{"formula": "Cu12Si5", "sg": "R32, #155", "xc": "WC", "density of electronic states g(E) within roughly 0.4 eV on either side of the Fermi level [states/eV per atom]": 0.291}
{"formula": "Mo2Al2C", "sg": "P63/mmc", "case": "on the lattice of Mo2Ga2C", "xc": "LDA", "calculated VBM–CBM gap [eV]": 0.0}
{"formula": "KAlSiO4", "sg": "I-4, #82", "case": "(001)-plane biaxial strain: -1.5%, cell clamped out of plane", "xc": "mBEEF", "harmonic average of the effective mass of holes over crystal directions [m0]": 2.627, "median photon energy of the optical transitions [eV]": 14.08}
{"formula": "CsPdO6Br", "sg": "P312", "case": "+2.25% biaxial strain in the (11-20) plane", "xc": "r2SCAN", "calculated smallest valence-to-conduction band gap at the same k-point [eV]": 1.764}
{"formula": "Ta8Ru3Zn", "sg": "P4/mmm", "xc": "r²SCAN+SOC", "density of electronic states g(E) within roughly 0.4 eV on either side of the Fermi level [states/eV per atom]": 0.714}
{"formula": "calcium titanate", "sg": "P4/mbm, #127", "experiment": "CaTiO3 (Pnma): volume 11.17 Å³/atom (diffraction)", "xc": "LDA", "cell volume per atom [Å³/atom]": 11}
{"formula": "YAu3O6", "sg": "C2/m, #12", "xc": "PBEsol", "cell volume per atom [Å³/atom]": 14}
{"formula": "AgTlMnTe2", "sg": "F222", "case": "at 1.5 GPa", "xc": "HSE06", "lattice constant a [Å]": 6.171, "unit-cell parameter b [Å]": 6.169, "unit-cell parameter c [Å]": 14.88, "D_calc [g/cm³]": 7.300, "mean nearest-neighbour distance [Å]": 2.977, "shortest Te–neighbor distance in the first coordination shell [Å]": 2.810}
{"formula": "C10H4Sb2S2", "sg": "P2_1/c, #14", "xc": "r²SCAN+D4", "density of electronic states g(E) within roughly 0.4 eV on either side of the Fermi level [states/eV per atom]": 0.087}
{"formula": "FeAg2CuO4", "sg": "P2/m, #10", "xc": "PBEsol", "density of electronic states g(E) within roughly 0.2 eV on either side of the Fermi level [states/eV per atom]": 0.488, "spin polarization near the Fermi level [%]": -52.60, "maximum atom-resolved spin moment [μB]": 1.471}
{"formula": "Cr13CoIr2", "sg": "P4/mmm, #123", "case": "lattice fixed to that of Fe13CoIr2", "xc": "r2SCAN", "remark": "doubtful", "bulk modulus [GPa]": 193}
{"formula": "cinnabar-type mercury selenide", "sg": "P3_221, #154", "case": "+3.6% [11-20]/[1-100] shear strain", "experiment": "unstrained HgSe (F-43m): band gap 0.0 eV (zero-gap material)", "xc": "evGW@r²SCAN", "calculated VBM–CBM gap [eV]": 1.7}
{"formula": "Ni3Sn", "sg": "Pm-3m", "case": "on the lattice of Ni3Fe", "xc": "LDA", "density of electronic states g(E) within roughly 0.2 eV on either side of the Fermi level [states/eV per atom]": 0.505, "average electron speed at the Fermi level [10⁵ m/s]": 2.055, "maximum atom-resolved spin moment [μB]": 0.000}
{"formula": "AgCu3Au3In", "sg": "P-6m2, #187", "case": "pressure: 9 GPa", "xc": "SCAN", "calculated VBM–CBM gap [eV]": 0.0}
{"formula": "In2Al2NAs3", "sg": "Pmm2, #25", "case": "ε_[001] = -1%, uniaxial", "xc": "MACE-MPA-0 (machine-learned potential)", "total energy per atom referenced to zero strain [meV per atom]": 0.292, "σ_uniaxial (tensile > 0) [GPa]": -0.422}
{"formula": "Ca2Au2GaSn3", "sg": "Cm, #8", "case": "pressure: 0.5 GPa", "xc": "SG4", "remark": "doubtful: the result may owe much to the strain of another method's geometry", "density of electronic states g(E) within roughly 0.2 eV on either side of the Fermi level [states/eV per atom]": 0.317}
{"formula": "CdZn5Te6", "sg": "P3m1, #156", "xc": "r2SCAN", "D_calc [g/cm³]": 5.631, "mean nearest-neighbour distance [Å]": 2.658, "lattice constant a [Å]": 4.369, "unit-cell parameter c [Å]": 21.50, "mean Zn-site bond distance (CN = 4) [Å]": 2.660}
{"formula": "Sc6ZnTe2", "sg": "P-62m, #189", "xc": "PET-OMat-S (machine-learned potential)", "softest optical mode frequency at q = 0 (negative if unstable) [cm^-1]": 81.45}
{"formula": "Ca2TiO4", "sg": "I4/mmm", "xc": "r2SCAN", "E_onset (α = 10 μm⁻¹) [eV]": 3.658, "reflectivity at 589 nm [%]": 15.10, "n(589 nm)": 2.271, "imaginary refractive index (589 nm)": 0.000, "n(193 nm)": 2.304, "imaginary refractive index (193 nm)": 1.003}
{"formula": "Cs2K2HgSb2", "sg": "R-3m, #166", "xc": "AM05", "remark": "doubtful: it includes the strain energy of another functional's geometry", "E_f [eV atom⁻¹]": -0.4}
{"formula": "C8H8OSe2", "sg": "P-1, #2", "case": "pressure: 2 GPa", "xc": "BEEF-vdW", "calculated smallest valence-to-conduction band gap at the same k-point [eV]": 1.874}
{"formula": "Mn8Co10NiPd", "sg": "I4/mmm", "xc": "LDA", "density of electronic states g(E) within roughly 0.4 eV on either side of the Fermi level [states/eV per atom]": 1.327, "spin polarization near the Fermi level [%]": 20.51, "maximum atom-resolved spin moment [μB]": 2.464}
{"formula": "Sr4MgZnSb4", "sg": "Cm, #8", "xc": "PBEsol", "calculated VBM–CBM gap [eV]": 0.6}
{"formula": "VSiP", "sg": "P4/nmm, #129", "xc": "PBEsol", "softest optical mode frequency at q = 0 (negative if unstable) [cm^-1]": 157.4}